Simulation summary

compound, symmetry, case, functional, remark, result, observed
ZrTi2CuN, P4/mmm, -, PET-OMAD-S (machine-learned potential), -, cell volume per atom 14.3 A^3/atom, -
MgCdZn2O4, R3m, -, r2SCAN+D3(BJ), -, heat of formation -1.81 eV/atom, -
Mo3WO12, P1, -, HISS+SOC, -, computed E_gap 3.43 eV, -
Cs2Rb2K3NaS4, Fmm2, -, MVS, -, computed E_gap 3.24 eV, -
fergusonite lutetium niobate, C2/c, "+2% (001) biaxial strain, out-of-plane dimension fixed", DFT-HSE06, -, mean nearest-neighbor separation 1.943 angstrom; shortest O nearest-neighbour distance 1.849 angstrom; maximum first-shell bond length around oxygen 1.903 angstrom, -
Pb3SnSe4, R-3m, -, GFN1-xTB (tight binding), -, wavenumber of the lowest-lying optical phonon at the Brillouin zone centre (negative if imaginary) 28.53 cm⁻¹, -
α-PbO2-type stannic oxide, -, -, TM, -, computed E_gap 1.62 eV, "SnO2 (Pbcn): band gap = 3.74 eV (film, optical transmission)"
Si5Sn, P3m1, -, BLYP, -, computed E_gap 0.25 eV, -
PbSnS2, Amm2, -, r2SCAN+rVV10, -, cell volume per atom 24.7 A^3/atom, -
SrCaSb2O4Cl2, Amm2, -, DFT (LDA), doubtful, m_e* 0.68 m_e, -
ScAlN2, P3m1, P = 10 GPa, DFT-PBEsol, -, "wavenumber of the lowest-lying optical phonon at the Brillouin zone centre (negative if imaginary) 123.1 cm⁻¹; κ_l,avg (300 K) 27.87 W/m·K; phonon thermal conductivity perpendicular to the c-axis at 300 K 20.85 W/m·K; c-axis κ_lat at 300 K 41.90 W/m·K; mean phonon thermal conductivity κ_ph at 300 K, excluding phonon-isotope scattering 27.88 W/m·K", -
Cd4ZnSeTe4, I-4m2, under biaxial strain of -0.75% in the (001) plane, DFT-HSE06, without LO-TO splitting, highest phonon wavenumber at q = 0 (without LO–TO splitting) 186 cm⁻¹, -
K2Na2OSe, P4mm, under biaxial strain of -1.6% in the (100) plane, DFT-HSE06, -, computed minimum vertical band gap 2.899 eV, -
Cd2Mg3ZnSe6, P1, -, DFT-r2SCAN, -, cell volume per atom 26.5 A^3/atom, -
LiTiPdIn, F-43m, -, DFT-PBEsol, -, m_e* 1.73 m_e, -
Cu2HgSiSTe2Se, Cm, shear strain of +2.4% between the [001] and [010] directions, DFT-PBEsol, -, wavenumber of the lowest-lying optical phonon at the Brillouin zone centre (negative if imaginary) 23.01 cm⁻¹, -